Calculated properties

DFT (r2SCAN) run on As3LiSi2 in Imm2 finished: shear modulus (Hill average) = 31.59 GPa, Young's modulus (Hill average) = 80.05 GPa, Poisson's ratio (Hill average) = 0.267, longitudinal speed of sound in a polycrystal = 5.180 km/s, transverse speed of sound in a polycrystal = 2.920 km/s, elastic Debye temperature = 347.8 K
r²SCAN+D3(BJ) run on HfNbTe8Zr2 in P-1, neutral antisite tellurium on the zirconium sublattice (Te(Zr)), vs. pure elements, 24 atoms/cell finished: formation energy = 4.17 eV
PET-MAD-S 1.6 (machine-learned potential) run on Pd5Zn(10-10) surface in P-62m, film thickness 16.3 Å finished: surface energy = 1.77 J/m²
WC run on Sr2Ca2Bi2S in I4/mmm, (100) surface, 10.3 Å film finished: electron affinity = 2.08 eV
hybrid DFT (HSE06) run on C2GeNb4Sb(11-20) surface in P-6m2, film thickness 4.9 Å finished: work function = 4.02 eV
DFT (r2SCAN) run on Ag5AuIn2 in Pbam, copper substituting for silver (Cu(Ag)) (site 3 of 3), on 1 of 20 sublattice sites finished: substitution energy = 0.33 eV
DFT (PBEsol) run on GaLa3MnS7 in P63 (remark: not the ground state) finished: volume = 22.0 Å³ per atom [measured: volume = 22.68 Å³/atom (diffraction)]
MS-PBEl run on Zr8In2C3N3 in P-3m1 finished: density of states within about 0.4 eV of the Fermi level = 0.257 states/eV per atom
hybrid DFT (HSE06) run on GaN2PZr4(11-20) surface in P-6m2, film thickness 6.6 Å finished: density of states within about 0.2 eV of the Fermi level = 0.375 states/eV per atom
hybrid DFT (HSE06) run on InNbO4 in P2/c finished: volume = 12.0 Å³ per atom [measured: volume = 11.96 Å³/atom (diffraction)]
SCAN run on SrCa4Bi2O2 in Pmm2 finished: volume = 25.1 Å³ per atom
hybrid DFT (HSE06) run on Al2Ga6N7P in P3m1, neutral gallium vacancy defect (Vac(Ga)) (site 4 of 6), 48 atoms/cell finished: density of states within about 0.4 eV of the Fermi level = 0.115 states/eV per atom
MACE-MPA-0 (machine-learned potential) run on Ag3Zn3In in P63/m finished: bulk modulus = 75 GPa
DFT (r2SCAN) run on ditantalum silicide (Ta2Si) in I4/mcm, beryllium substituting for silicon (Be(Si)), 25% Be doping finished: density of states within about 0.4 eV of the Fermi level = 0.465 states/eV per atom
DFT (r2SCAN) run on Al2MgS3Se in Cm finished: volume = 22.6 Å³ per atom
DFT (r2SCAN) run on Pb2SnSSe2 in Imm2, (100) surface, 6.3 Å film finished: surface energy = 0.52 J/m²
HSE12s run on Al3CuFe2, (110) slab, approximately 8 Å thick, with Au on the outermost Cu sites finished: density of states within about 0.2 eV of the Fermi level = 0.181 states/eV per atom, spin polarisation near the Fermi level = -8.21 %, largest spin moment on one atom = 3.033 μB
rVV10 run on Mo2S3Te5V2 in P3m1 finished: density of states within about 0.4 eV of the Fermi level = 0.367 states/eV per atom, spin polarisation near the Fermi level = -17.06 %, largest spin moment on one atom = 0.897 μB
hybrid DFT (HSE06) run on BaP2RhRu(100) surface in I-4m2, film thickness 5.9 Å finished: calculated band gap = 0.00 eV
DFT (r2SCAN) run on N7Nb2Ti3W2 in P3m1, lead substituting for tungsten (Pb(W)) (site 2 of 2), 12.5% Pb doping finished: lattice constant a = 2.911 Å, lattice constant c = 19.67 Å, mean distance from the doped site to its 6 nearest neighbours = 2.347 Å, change in volume per atom = 1.556 %
rev-vdW-DF2 run on SSe2Te5W4 in Cm finished: volume = 23.5 Å³ per atom
DFT (r2SCAN) run on Rh3Ti2Y in P4/mmm finished: formation energy = -0.84 eV per atom
hybrid DFT (HSE06) run on GaPt2Sc2(100) surface in Immm, film thickness 4.2 Å finished: density of states within about 0.2 eV of the Fermi level = 0.533 states/eV per atom
r²SCAN+SOC run on ScHfZn2 in Fm-3m, (110) surface, 6.9 Å film (remark: doubtful: it includes the strain energy of another functional's geometry) finished: surface energy = 1.62 J/m²